DFT results

We ran PBEsol on La₃Y (Pm3̄m, no. 221) (remark: doubtful) and found that its volume per atom is 33.5 Å³ per atom. When GaSb₂BP₄ (Pm, no. 6) is calculated with PBEsol (remark: without LO-TO splitting), the top zone-centre optical mode is 723 cm-1. We ran PBEsol on ordered Cd₀.₂₅Hg₀.₇₅Se (P4̄3m, no. 215) and found that its lattice thermal conductivity (κxx + κyy + κzz)/3 at room temperature is 1.140 W m-1 K-1 and its directionally averaged lattice thermal conductivity at room temperature without isotope scattering is 1.144 W m-1 K-1. When Rb2Li2ThO4 (C2/m) is calculated with HSE06, the volume per atom is 16.2 Å³ per atom. We ran DD-PBE0+SOC on GeBi₂Te₄ (R3̄m, no. 166) (-0.5% uniaxial deformation along [0001]) (remark: doubtful: the gap is so narrow that the bands may be crossed or inverted) and found that its calculated band gap is 0.06 eV. When unstrained GeBi2Te4 (trigonal, R-3m) is measured, the band gap is 0.19 eV. We ran r2SCAN on WPd2 (Immm) (on the lattice of NbPd2) and found that its average distance from each atom to its closest neighbor is 2.770 Å and its mean bond length between the W site and its 12 nearest neighbours is 2.801 Å. When Sr₂MnSeO₆ (I4/m, no. 87) is calculated with PBEsol (remark: not the ground state), the largest on-site spin moment is 2.562 μB. We ran r2SCAN+D3(BJ)-ATM on AsGa₃N₄ (R3m, no. 160) and found that its formation energy from the elements is -0.15 eV atom⁻¹. When MgMoN2 (P63/mmc) (at 6 GPa) is calculated with HSE06, the calculated minimum vertical band gap is 2.401 eV. We ran HSE06 on LaCoNiAs₂ (I4̄m2, no. 119) (-2% uniaxial deformation along [001]) (remark: doubtful; without LO-TO splitting) and found that its top zone-centre optical mode is 220 cm-1. We ran optB88-vdW on ordered Zr₀.₅Ti₀.₅SnSSe₃ (Cm, no. 8) and found that its formation energy from the elements is -0.87 eV atom⁻¹. When Sb₃GaPAs₃ (R3m, no. 160) is calculated with LDA (remark: doubtful: it includes the strain energy of another functional's geometry), the formation energy from the elements is 0.15 eV atom⁻¹. When L12 VPt₃ (-1% uniaxial deformation along [111]) is calculated with PET-OMat-S (machine-learned potential), the volume per atom is 15.0 Å³ per atom. Experimentally, unstrained VPt3 (Pm-3m) has a volume of 14.59 Å³/atom (diffraction). When Sr3SbBr3 (Pm-3m) is calculated with HSE06, the calculated minimum vertical band gap is 2.300 eV. We ran r2SCAN+SOC on FeMn₄ (I4/m, no. 87) (at 12 GPa) and found that its magnetization M is 0.00 Bohr magnetons per atom. When BaCuAlSi₂ (I4̄m2, no. 119) (+0.8% uniaxial deformation along [001]) is calculated with SevenNet-l3i5 (machine-learned potential), the volume per atom is 20.3 Å³ per atom.